DFT-LDA run on BaPbZr2O6 [Pmm2], +1% uniaxial strain along [010] finished: calculated Eg^dir = 3.423 eV
DFT (r2SCAN) run on VTaSi2 [Immm] finished: density of states within about 0.2 eV of the Fermi energy = 0.530 states/eV per atom, mean Fermi speed = 5.943 10⁵ m/s
PBE+U run on Rb6CoGe2O8 [#2] finished: magnetic moment = 0.2 μB/atom
MACE-MPA-0 (machine-learned potential) run on EuZnTe2 [R-3m] (remark: without LO-TO splitting) finished: maximum zone-center phonon frequency (no LO-TO splitting) = 114 cm-1
PET-OMat-S (machine-learned potential) run on M'-type LuTaO4, (001) biaxial strain, ε = +1% (remark: doubtful: this method may have relaxed the cell to another structure than the given one) finished: mean atomic volume = 13 Å³/atom; vs expt.: unstrained LuTaO4 (P2/c): volume 11.92 Å³/atom (diffraction)
Vashishta (force field) run on InP, (001) biaxial strain, ε = -0.5% finished: elastic strain energy = 0.379 meV/atom, mean in-plane normal stress in the tension-positive convention = -0.483 GPa
DFT (PBEsol) run on Ga2TeSe, sheet (remark: doubtful) finished: electron affinity (EA) = 4.2 eV
DFT (PBEsol) run on cubic SrTiO3 [#221] finished: cell parameter a = 3.893 Å, calculated density = 5.164 g/cm³, mean nearest-neighbour (NN) spacing = 2.108 Å, shortest bond length from O to its first coordination sphere = 1.946 Å, maximum first-shell bond length around oxygen = 1.946 Å; vs expt.: a = 3.9 Å (cubic), density 5.1 g/cm³ (cubic, 298 K)
DFT (PBEsol) run on IrCo3 [Cmmm], -3% biaxial strain in the (001) plane finished: maximum first-shell bond length around iridium = 2.612 Å, (001) out-of-plane strain = 1.976 %
GW (G0W0@PBE) run on ZrWO5 [#6] finished: calculated Eg^dir = 2.296 eV
DFT (PBE) run on PtNi5 [#65] finished: mean atomic volume = 12 Å³/atom
GFN1-xTB (tight binding) run on rutile (TiO2), ε_biax = +1% in the (001) plane, all other strains zero finished: calculated band gap = 1.5 eV; vs expt.: unstrained TiO2 (rutile, P42/mnm): band gap 3.0 eV